crystal & symmetry & case & experiment & theory & result \\
\hline
CdGe₂O₆Zn & No. 146 & - & - & GW (G0W0 from PBE) & calculated minimum direct band gap 3.720 eV \\
SiO2 & P6422 & - & volume = 13.23 Å³/atom (diffraction) & DFT (PBE) & average volume per atom 14 Å3/atom \\
GaInO₃ & No. 161 & (112̄0) biaxial strain, ε = -1.5% & unstrained GaInO3 (β-Ga2O3 type, C2/m): band gap = 3.3 eV (approximate) & DFT (PBEsol) & calculated minimum direct band gap 1.536 eV \\
NaNCO & R3m & - & - & GW (G0W0 from PBEsol) & calculated band gap 7.6 eV \\